DFT results

- monoclinic HfO2 (space group P21/c), at 3 GPa: GGA-PBEsol cell volume per atom 11.1 Å^3/atom; vs expt.: HfO2 (P21/c) at ambient pressure: volume = 11.53 Å³/atom (diffraction)
- MoCl3, sheet, +3.6% biaxial strain in its plane: rSCAN valence band maximum below the vacuum level 5.76 eV
- titanium orthosilicate (space group F-43m, cubic): GGA-PBE (remark: doubtful) unit-cell parameter a 7.973 angstrom, mean distance between the titanium site and the 4 closest atoms 1.811 angstrom
- SiGeC2 (space group P-6m2, hexagonal), (10-10) plane strained biaxially by -2.25%: vdW-DF-C09 lowest optical phonon frequency at Γ (imaginary shown as negative) 18.30 cm-1
- nitinol (space group R-3m, rhombohedral), under 9 GPa pressure: WC average DOS within approximately ±0.2 eV of the Fermi level 1.147 states/eV per atom, mean magnitude of the group velocity on the Fermi surface 3.155 10⁵ m/s
- MgCdSTe (space group P3m1): GW (G0W0@PBE) computed bandgap 1.64 eV
- Ta2PdTe5, nanosheet: DFT-LDA workfunction 4.82 eV
- Li3Pt (space group Fm-3m): PET-MAD-S 1.6 (machine-learned potential) cell volume per atom 13.7 Å^3/atom
- copper gallium sulfide (space group R-3m, rhombohedral), (0001) plane strained biaxially by +1.5%: SevenNet-l3i5 (machine-learned potential) total energy per atom referenced to zero strain 3.253 meV atom⁻¹, average of the two in-plane principal stresses (tension taken as positive) 2.138 GPa
- klockmannite copper(II) selenide: r²SCAN cell volume per atom 20.0 Å^3/atom; vs expt.: volume = 19.31 Å³/atom (diffraction)
- InLiSeTe (space group I212121, orthorhombic): GGA-PBE conduction-band effective mass 0.21 m_0
- silver sulfide (space group Pn-3m, cubic): r²SCAN computed smallest direct gap 1.917 eV; vs expt.: Ag2S (monoclinic, P21/c): band gap = 1.0 eV